DFT results

| formula | symmetry | system | experimental value | method | volume [Å³/atom] |
|---|---|---|---|---|---|
| orthorhombic gallium aluminum phosphide (Ga2AlP3) | Imm2 | - | - | GGA-PBEsol | 20.2 |
| 10H-SiC | P3m1 | -1.2% axial strain in the [0001] direction | unstrained SiC (P3m1): volume = 10.34 Å³/atom (diffraction) | GGA-PBEsol | 10.3 |
| Ba3TaTi2O9 | P4/mmm | - | - | GGA-PBEsol | 12.9 |
| zinc-blende CdTe | - | +1% axial strain in the [001] direction | unstrained CdTe (F-43m): volume = 34.01 Å³/atom (diffraction) | PET-OMAD-S (machine-learned potential) | 34.3 |